At the HSE06 hybrid DFT level, TiNi2Pt [P4/mmm] (remark: doubtful: the average over energy may be far from the value at the Fermi level itself, and can even change the other way) shows a density of states within about 0.2 eV of the Fermi level of 0.174 states/eV per atom. At the HSE06 hybrid DFT level, La4SbP2Te [P2/m] (keeping the La4SbP2Se lattice) shows a density of states within about 0.2 eV of the Fermi level of 0.263 states/eV per atom, a shear modulus (Hill average) of 43.59 GPa, a Young's modulus (Hill average) of 110.6 GPa, a Poisson's ratio (Hill average) of 0.269, a longitudinal speed of sound in a polycrystal of 4.751 km/s and a transverse speed of sound in a polycrystal of 2.670 km/s. According to r2SCAN meta-GGA, ZrNbPd2Si4 [Pm] has a density of states within about 0.2 eV of the Fermi level of 0.324 states/eV per atom. At the OFR2 level, SnGeSi4C4 [Cm] (under 3 GPa) shows a density of states within about 0.2 eV of the Fermi level of 0.084 states/eV per atom. According to BEEF-vdW, SrRhH6 (strontium rhodium hydride) [R-3m] has a density of states within about 0.2 eV of the Fermi level of 0.870 states/eV per atom. According to r2SCAN+D3(BJ), ThSi2-type YSi2 [I4_1/amd] (+1.2% (001) biaxial strain) has a density of states within about 0.2 eV of the Fermi level of 0.432 states/eV per atom, an energy relative to the unstrained cell of 1.574 meV/atom and a mean in-plane stress, positive in tension of 0.824 GPa. According to LAK, Ba2In5Al3 [P-4m2] (+1.5% biaxial strain in the (001) plane) (remark: doubtful) has a density of states within about 0.2 eV of the Fermi level of 0.308 states/eV per atom. At the HSEsol level, intermetallic BaPdZn3 [Pm-3m] (under 6 GPa) shows a density of states within about 0.2 eV of the Fermi level of 0.356 states/eV per atom. At the r2SCAN+D3(BJ) level, PtTa2Te6 [P-1] shows a density of states within about 0.2 eV of the Fermi level of 0.453 states/eV per atom. At the r2SCAN meta-GGA level, intermetallic Fe2PdMn6 [C2/m] (-0.8% (001) biaxial strain) (remark: not the ground state; doubtful) shows a density of states within about 0.2 eV of the Fermi level of 0.886 states/eV per atom, a spin polarisation near the Fermi level of -11.64 % and a largest spin moment on one atom of 3.066 μB. At the HSE06 hybrid DFT level, intermetallic ZrPd5Ga [P4/mmm] (ε = +2% along [001], all other strain components zero) shows a density of states within about 0.2 eV of the Fermi level of 0.147 states/eV per atom, an energy relative to the unstrained cell of 4.595 meV/atom and a uniaxial stress, positive in tension of 4.351 GPa. At the GGA-PBEsol level, VSi2 [I4/mmm] shows a density of states within about 0.2 eV of the Fermi level of 0.398 states/eV per atom, a mean Fermi velocity of 5.081 10⁵ m/s, a shear modulus (Hill average) of 136.7 GPa, a Young's modulus (Hill average) of 329.0 GPa, an elastic constant C11 of 260.7 GPa and an elastic constant C12 of 176.0 GPa. Experimentally, VSi2 (P6222) has a shear modulus of 147.9 GPa (single crystal, Hill average of measured single-crystal elastic constants) and a Young's modulus of 331 GPa. At the GGA-PBEsol level, HfRu3N4 (hafnium ruthenium nitride) [C2/m] shows a density of states within about 0.2 eV of the Fermi level of 0.614 states/eV per atom. According to OFR2, NiB4 [R-3m] has a density of states within about 0.2 eV of the Fermi level of 0.173 states/eV per atom. At the WC level, Fe3Co2Ni [P-3m1] shows a density of states within about 0.2 eV of the Fermi level of 1.249 states/eV per atom, a spin polarisation near the Fermi level of -75.18 % and a largest spin moment on one atom of 2.748 μB. At the vdW-DF2 level, intermetallic Ru4IrCo [P3m1] (ε = -2.4% along [11-20], all other strain components zero) shows a density of states within about 0.2 eV of the Fermi level of 0.891 states/eV per atom, a spin polarisation near the Fermi level of -3.19 % and a largest spin moment on one atom of 1.212 μB. According to WC, PbTe2 (lead telluride) [I4/mcm] has a density of states within about 0.2 eV of the Fermi level of 0.181 states/eV per atom. According to WC, intermetallic PtPdHgIn [Pmmm] has a density of states within about 0.2 eV of the Fermi level of 0.434 states/eV per atom and a mean Fermi velocity of 6.800 10⁵ m/s. According to r2SCAN meta-GGA, ZrGe2 (zirconium germanide) [I4/mmm] has a density of states within about 0.2 eV of the Fermi level of 0.898 states/eV per atom, a mean Fermi velocity of 4.345 10⁵ m/s and an energy relative to the P6222 structure of 205.0 meV/atom. At the r2SCAN+rVV10 level, Sn2MoSe3Te3 [P3m1] shows a density of states within about 0.2 eV of the Fermi level of 0.280 states/eV per atom. At the r2SCAN+rVV10 level, NbSnPtS6 (niobium tin platinum sulfide) [P3m1] shows a density of states within about 0.2 eV of the Fermi level of 0.258 states/eV per atom. According to r2SCAN meta-GGA, Hf4C3Se [Cmmm] has a density of states within about 0.2 eV of the Fermi level of 0.232 states/eV per atom, a shear modulus (Hill average) of 138.8 GPa, a Young's modulus (Hill average) of 341.2 GPa, a Poisson's ratio (Hill average) of 0.229, a longitudinal speed of sound in a polycrystal of 5.700 km/s and a transverse speed of sound in a polycrystal of 3.379 km/s. At the rVV10 level, hexagonal Sb2Te (+3% [11-20] uniaxial strain) shows a density of states within about 0.2 eV of the Fermi level of 0.082 states/eV per atom, an energy relative to the unstrained cell of 4.423 meV/atom and a uniaxial stress, positive in tension of 1.372 GPa. At the r2SCAN+SOC level, intermetallic Ti2WAl2 [C2/m] (under 5 GPa) shows a density of states within about 0.2 eV of the Fermi level of 0.644 states/eV per atom.